We ran r²SCAN on CdZn5Te6 [R3m] and found that its computed min. direct gap is 1.461 eV.
We ran PET-MAD-S 1.6 (machine-learned potential) on trigonal Al2BPAs2 [P3m1, No. 156] and found that its elastic constant C44 is 49.39 GPa, its Hill-averaged Poisson ratio is 0.241, its calculated Vickers hardness (empirical relation) is 7.817 GPa, its longitudinal wave speed cL in a polycrystal is 6.534 km s⁻¹, its shear sound speed (polycrystalline) is 3.817 km s⁻¹ and its θD from elastic constants is 471.2 K.
We ran r²SCAN on LaMn2Ge2N [Cmmm] and found that its ΔEf is -0.67 eV/atom.
When C15 TaCo2 [Fd-3m] is calculated with GGA-PBEsol, the density of states within about 0.2 eV of the Fermi energy is 1.400 states/eV per atom, the spin polarization near the Fermi level is -16.27 % and the largest local magnetic moment (spin contribution) is 0.308 Bohr magnetons.
We ran GGA-PBEsol on trigonal Sb2AlNAs2 [P3m1, No. 156] and found that its ΔEf is 0.29 eV/atom.
When MgCd2S2Se [Imm2] (at 1 GPa) is calculated with MN12-SX, the computed min. direct gap is 2.373 eV.
We ran PBEsol on HSE06 bands+SOC on orthorhombic SiS2 [Ibam, No. 72] (-1.5% [010] uniaxial strain) and found that its spherically averaged electron mobility μn (300 K) is 80.88 cm²/(V s), its μe along the stress axis at 300 K is 82.68 cm²/(V s), its average electron mobility perpendicular to the stress at 300 K is 79.99 cm²/(V s), its Tr(μh)/3 at T = 300 K is 28.02 cm²/(V s), its hole mobility along the stress direction at 300 K is 9.973 cm²/(V s) and its average hole mobility perpendicular to the stress at 300 K is 37.04 cm²/(V s).
We ran GGA-PBEsol on tetragonal LaAuGa6 [P4/mmm, No. 123] ((100) plane strained biaxially by +2%) and found that its volume is 19.6 Å3/atom.
When tetragonal LaY5Al4 [P4/mmm, No. 123] is calculated with GGA-PBEsol, the density of states within about 0.2 eV of the Fermi energy is 0.628 states/eV per atom, the G_Hill is 34.21 GPa, the Hill-averaged Young's modulus is 84.49 GPa, the elastic constant C11 is 81.28 GPa, the elastic constant C12 is 37.95 GPa and the elastic constant C13 is 43.66 GPa.
We ran optB86b-vdW on rhombohedral MgYCu3Ag [R3m, No. 160] and found that its density of states within about 0.2 eV of the Fermi energy is 0.461 states/eV per atom.
We ran optPBE-vdW on monoclinic AgCuBi2S2Te2 [C2, No. 5] and found that its computed band gap is 0.32 eV.
When rhombohedral CoZn5 [R32, No. 155] is calculated with optB88-vdW (remark: without LO-TO splitting), the highest phonon wavenumber at q = 0 (without LO–TO splitting) is 225 cm-1.
When monoclinic BaCuScSe3 [P21/m, No. 11] is calculated with PET-MAD-S 1.6 (machine-learned potential) (remark: without LO-TO splitting), the highest phonon wavenumber at q = 0 (without LO–TO splitting) is 259 cm-1.
We ran r²SCAN on trigonal Cs2NaIrCl6 [P-3m1, No. 164] and found that its a-axis length is 7.262 Å, its c is 6.526 Å, its ρ is 3.865 g/cm3 and its mean nearest-neighbour distance is 2.653 Å.
We ran MN15 on Sr2Li2MgO2Se2 [I4/mmm] and found that its computed band gap is 5.17 eV.
We ran r²SCAN on orthorhombic ordered In0.2Ga0.2Al0.6P [Imm2, No. 44] ((001) plane strained biaxially by +1%) and found that its lowest zone-center optical phonon frequency (negative if imaginary) is 69.41 cm-1, its average ε∞ is 8.172 and its long-wavelength index of refraction (isotropic average) is 2.859.
We ran r²SCAN on α-BiFeO3 (-1.5% [0001] uniaxial strain) and found that its lowest zone-center optical phonon frequency (negative if imaginary) is 83.54 cm-1.
We ran OFR2 on tetragonal Pb3W2N6 [I4/mmm, No. 139] (cell parameters taken from Ca3W2N6) and found that its density of states within about 0.4 eV of the Fermi energy is 0.134 states/eV per atom.
In experiments on unstrained SnCu (P63/mmc), the volume is 19.33 Å³/atom (diffraction). We ran r²SCAN on NiAs-type SnCu ((10-10) plane strained biaxially by -1.2%) and found that its volume is 18.4 Å3/atom.
We ran HSEsol+SOC on monoclinic Y3Zn2CdIn6 [C2/m, No. 12] and found that its density of states within about 0.4 eV of the Fermi energy is 0.285 states/eV per atom and its mixing enthalpy with respect to P4/mmm YZnIn2 and P4/mmm YCdIn2 is 2.848 meV/atom.
When Y2BiO2 [I4/mmm] (+2.4% biaxial strain in the (100) plane) is calculated with GGA-PBEsol, the volume is 20.2 Å3/atom.
When monoclinic InGaScAsS3 [Cm, No. 8] is calculated with evGW@r2SCAN, the computed band gap is 2.14 eV.
We ran HSEsol on CuAu-ordered Ga0.5Al0.5N [P-4m2, No. 115] and found that its computed band gap is 4.12 eV.
We ran r²SCAN on tetragonal RbAgSe [P4/nmm, No. 129] and found that its electron effective mass is 0.18 m_e.